Computed values

Compound  Symmetry  System  Theory  Remark  Result  observed
(010) TiTa2Mo surface  Immm, no. 71  4.6 Å thick film  HSE06  -  work function φ 4.65 eV  -
Fe4Co3  I4/mmm, no. 139  -  PBEsol  -  polycrystalline shear wave velocity 3.400 km/s; Debye temperature from elastic constants 508.0 K  -
Ta5W4Ru  P4/mmm  (110) surface, 9.0 Å film  r2SCAN  -  mean nearest-neighbour distance 2.704 Å; slab thickness d between the centres of the outermost atoms 6.779 Å; shortest interatomic contact 2.565 Å  -
B20 nickel monosilicide  -  tin atom occupying a silicon lattice site (Sn(Si)), x_Sn = 25%  WC  -  density of states within about 0.4 eV of the Fermi energy 0.431 states/eV per atom  -
Zn3Al4Ga  R-3m  -  PBEsol  -  atomic volume 15.6 Å³/atom  -
MgY3N  Pm-3m, no. 221  -  AM05  -  density of states within about 0.4 eV of the Fermi energy 0.912 states/eV per atom  -
IrPTe  Pbca, no. 61  -  HSE06  -  calculated direct gap Eg,dir 1.748 eV  -
(100) Fe3Al2B2 surface  Cmmm, no. 65  7.2 Å thick film  HSE12  doubtful: it includes the strain energy of another functional's geometry  surface energy γ 2.06 J/m2  -
Nb4O5  P42/nmc, no. 137  lanthanum atom occupying a niobium lattice site (La(Nb)), 1-in-16 replacement  r2SCAN  -  unit-cell edge length a 6.714 Å; unit-cell edge length c 4.907 Å; ⟨dNN⟩ (dopant site, 5-fold coordination) 2.328 Å; change in cell volume per atom 3.601 %  -
(0001) Y2Pd6B surface  R-3m, no. 166  9.3 Å thick film  LDA  -  surface energy γ 1.56 J/m2  -
UAsS  P4/nmm, no. 129  -  TM  -  net spin moment 0.80 Bohr magnetons per atom  saturation moment per atom 0.39 μB (4.2 K, spontaneous moment from easy-axis magnetisation)
(101) Rh2NiAl3 surface  P4/mmm, no. 123  11.2 Å thick film  HSE06  doubtful: it includes the strain energy of another functional's geometry  surface energy γ 2.50 J/m2  -